According to HSE06+D3, monoclinic SbSe2 in C2/m, #12 (remark: doubtful: the result may have an error that comes from the set-up or the analysis) has a maximum first-shell bond length around selenium of 2.870 Å.
At the DFT (PBEsol) level, trigonal S4SeTeZn6 in P3m1, #156 shows a calculated direct gap Eg,dir of 0.221 eV.
According to PET-OMat-S (machine-learned potential), tetragonal AgAsSc2Se2 in I-4m2, #119 has a bulk elastic modulus of 48 GPa.
At the DFT-LDA level, tetragonal Fe7Pb in I4/mmm, #139 shows a volume per atom of 11.9 Å3/atom.
According to r2SCAN meta-GGA, trigonal Cu2MgPd3 in P-3m1, #164 has a density of states within about 0.2 eV of the Fermi energy of 0.204 states/eV per atom.
At the DFT-LDA level, rhombohedral Cl6GaTi in R-3, #148 shows a bulk elastic modulus of 45 GPa.
At the DFT (PBEsol) level, tetragonal CoF4Rb2 in I4/mmm, #139 (spins antiparallel between neighbouring (001) planes) shows a density ρ of 4.434 g/cm³ and a ⟨dNN⟩ of 2.258 Å.
According to BLYP, tetragonal Co2NiW in P4/mmm, #123 (uniaxial [001] strain of +1.2%) has a calculated band gap Eg of 0.00 eV.
At the r2SCAN+rVV10+SOC level, monoclinic Br4C in C2/c, #15 shows a volume per atom of 28.9 Å3/atom.
At the HSE06 hybrid DFT level, rhombohedral AlGe4In3O14 in R-3m, #166 shows a calculated direct gap Eg,dir of 3.450 eV.
At the DFT (PBEsol) level, tetragonal C4CoHgN4Se4 in I-4, #82 (biaxially strained by -1.6% in the (001) plane) (remark: doubtful: it relaxed to a cell whose proportions differ from the given one's by over 8%) shows a net magnetization of 0.21 μ_B/atom.
At the r2SCAN meta-GGA level, monoclinic S4ScTl2Y in P2/m, #10 shows a volume per atom of 24.8 Å3/atom.
At the EAM (force field) level, Al5PtPd2 in I4/mmm (remark: without LO-TO splitting) shows an ω_max(Γ) of 300 1/cm.
According to r2SCAN meta-GGA, trigonal Ba2MgSb2 in P-3m1, #164 has an E_form of -0.82 eV per atom.
At the DFT (PBEsol) level, tetragonal CoFe3Pd4 in P4/mmm, #123 shows a density of states within about 0.2 eV of the Fermi energy of 0.821 states/eV per atom, a spin polarization ratio near the Fermi energy of -65.40 % and a largest local magnetic moment (spin contribution) of 2.875 μ_B.
According to TM, Ta2Re7 in P-3m1 has a volume per atom of 15.3 Å3/atom.
Measurements on LuVO4 (I41/amd) find a band gap of 3.87 eV (luminescence excitation spectra). At the LAK level, scheelite-type LuVO4 in I41/a shows a calculated direct gap Eg,dir of 3.053 eV.
According to WC, tetragonal AgAl3Mn2 in P4/mmm, #123 has a volume per atom of 13.8 Å3/atom.
Measurements on unstrained SZn (phase not stated) find a band gap of 3.8 eV (298 K). According to r2SCAN meta-GGA, hexagonal SZn in P6_3mc, #186 (biaxially strained by +3% in the (0001) plane) has a calculated band gap Eg of 2.37 eV.
According to HSE06 hybrid DFT, orthorhombic CoK2Pd2S4 in Fmmm, #69 (ferromagnetic configuration) has a net magnetization of 0.11 μ_B/atom.
As measured, S (orthorhombic, Fddd) at ambient pressure has a band gap of 2.6 eV. According to GW (G0W0 from PBE), trigonal S in P3_221, #154 (pressurized to 1.5 GPa) has a calculated band gap Eg of 3.20 eV.
At the B3LYP level, orthorhombic MoS3 in Pnma, #62 (biaxially strained by -1.2% in the (001) plane) shows a calculated direct gap Eg,dir of 2.244 eV.
At the MACE-MPA-0 (machine-learned potential) level, triclinic H4K2O10S2Sn in P-1, #2 shows a lowest Γ-point phonon frequency excluding acoustic modes (imaginary reported as negative) of -39.81 1/cm.
At the PET-OMat-S (machine-learned potential) level, C40 Si2V in P6_222, #180 (uniaxial [0001] strain of -2%) shows a strain energy per atom of 6.092 meV atom⁻¹ and a longitudinal stress in uniaxial tension (+) or compression (−) of -7.756 GPa.